First-principles data

- YAl2 (P6/mmm): MACE-MPA-0 (machine-learned potential) min. optical phonon freq. at Γ (imag. as negative) 143.4 cm-1
- BN (Fmm2), +3.6% shear strain between [001] and [010]: BEEF-vdW (remark: doubtful: it relaxed to a cell whose proportions differ from the given one's by over 8%; without LO-TO splitting) highest Γ-point phonon frequency 1334 cm-1 [lab value: unstrained BN (hexagonal, AA' stacking, P63/mmc): highest zone-centre phonon 1367 cm⁻¹ (infrared spectroscopy)]
- CaCdSi (calcium cadmium silicide) (P6₃/mmc): r²SCAN mean density of states in a window of roughly ±0.2 eV centred on EF 0.117 states/eV per atom
- Na₂NiZnO₄ (sodium nickel zinc oxide) (P2/m): r²SCAN computed Eg 0.0 eV
- SrMg₂La intermetallic (P4/mmm): HSE computed Eg 0.0 eV
- Ge₃Si₃C₂ (Pmm2): GGA-PBEsol atomic volume 16 Å3/atom
- TiCoAg intermetallic (I4mm): r2SCAN+SOC mean density of states in a window of roughly ±0.2 eV centred on EF 0.535 states/eV per atom
- TiMnRu₂ intermetallic (P4/mmm): GGA-PBEsol longitudinal wave velocity of the polycrystalline aggregate 6.459 km s⁻¹, aggregate shear-wave velocity VS 3.542 km s⁻¹, Debye temperature ΘD from the average sound velocity 494.3 K